{"compound": "β-AlGaO3 (100) surface", "space_group": "C2/m", "system": "slab thickness = 5.9 Å", "method": "PBE", "ionization energy [eV]": 6.8}
{"compound": "Ge2SeS", "system": "sheet", "method": "PBEsol", "ionization energy [eV]": 4.7}
{"compound": "tetragonal HfSnO4 (100) surface", "space_group": "P-42_1m", "system": "slab thickness = 7.3 Å", "method": "PBE", "ionization energy [eV]": 7.7}
{"compound": "trigonal Cu2GaAlO4 (10-10) surface", "space_group": "P-3m1", "system": "slab thickness = 10.1 Å", "method": "r2SCAN", "ionization energy [eV]": 5.0}
{"compound": "rhombohedral PbCdSTe (11-20) surface", "space_group": "R3m", "system": "slab thickness = 8.5 Å", "method": "PBE", "ionization energy [eV]": 5.3}
{"compound": "orthorhombic CsBaI3 (100) surface", "space_group": "Pnma", "system": "slab thickness = 9.1 Å", "method": "r2SCAN", "ionization energy [eV]": 6.2}
{"compound": "orthorhombic Ti3O5 (001) surface", "space_group": "Cmcm", "system": "slab thickness = 5.0 Å", "method": "r2SCAN", "ionization energy [eV]": 4.9}
{"compound": "Na2HCl", "system": "(11-20) film, about 7 Å thick ({110} on the underlying cubic axes), with I for the outermost Cl", "method": "PBEsol", "ionization energy [eV]": 5.3}
{"compound": "hexagonal SiSn (10-10) surface", "space_group": "P6_3mc", "system": "hydrogen-terminated film, 11.0 Å thick", "method": "PBE", "ionization energy [eV]": 4.5}
{"compound": "tetragonal ZrO2 (100) surface", "space_group": "P4_2/nmc", "system": "slab thickness = 12.7 Å", "method": "revTPSS", "ionization energy [eV]": 5.5}
{"compound": "GeHfO3", "system": "two-dimensional crystal", "method": "PBEsol", "ionization energy [eV]": 5.8}
{"compound": "CaCuP", "space_group": "P63/mmc", "system": "(11-20) surface, 8.0 Å film", "method": "PBEsol", "ionization energy [eV]": 3.7}
{"compound": "cubic NaAgO (110) surface", "space_group": "F-43m", "system": "slab thickness = 8.1 Å", "method": "PBE+D3(BJ)", "ionization energy [eV]": 3.5}
{"compound": "tetragonal LuOBiS2", "space_group": "P4/nmm", "system": "two-dimensional crystal, layer count 1", "method": "PBE+D3(BJ)", "ionization energy [eV]": 4.9}
{"compound": "α-quartz SiO2 (0001) surface", "space_group": "P3_221", "system": "slab thickness = 12.7 Å", "method": "HSE06@PBE", "ionization energy [eV]": 9.8, "experiment": "SiO2 (amorphous): ionisation energy 9.4 eV"}
{"compound": "orthorhombic TiO2 (001) surface", "space_group": "Pnma", "system": "slab thickness = 13.5 Å", "method": "r2SCAN", "ionization energy [eV]": 6.9, "experiment": "TiO2 (P42/mnm): ionisation energy 7.36 eV (single crystal, (001) face, photoelectron spectroscopy)"}
{"compound": "Zn4SSeTe2", "space_group": "Cm", "system": "(010) surface, 10.4 Å film", "method": "r2SCAN", "ionization energy [eV]": 5.7}
{"compound": "rhombohedral MnZnTe2 (11-20) surface", "space_group": "R3m", "system": "slab thickness = 8.7 Å", "method": "PBEsol", "remark": "not the ground state", "ionization energy [eV]": 4.7}
{"compound": "Janus PtSSe", "system": "two-dimensional crystal, 2-layer slab", "method": "MS2", "remark": "doubtful", "ionization energy [eV]": 5.9}
{"compound": "CuPt-ordered Ga2PAs", "space_group": "R3m", "system": "(11-20) surface, 3.9 Å film", "method": "LDA", "ionization energy [eV]": 5.6}
{"compound": "SrTe", "system": "thin (110)-oriented layer, approximately 9 Å thick", "method": "PBEsol", "ionization energy [eV]": 4.3}
{"compound": "monoclinic Cd3ZnO4 (010) surface", "space_group": "C2/m", "system": "slab thickness = 6.6 Å", "method": "PBE", "ionization energy [eV]": 5.0}
{"compound": "P", "system": "substitutional Sb (Sb_P) in a sheet, doped with 5.56% antimony", "method": "WC", "remark": "doubtful", "ionization energy [eV]": 5.9}
{"compound": "hexagonal GaTe", "space_group": "P6_3/mmc", "system": "two-dimensional crystal, 3-layer slab", "method": "r²SCAN+D3(BJ)", "ionization energy [eV]": 4.9, "experiment": "GaTe (C2/m): ionisation energy 4.95 eV"}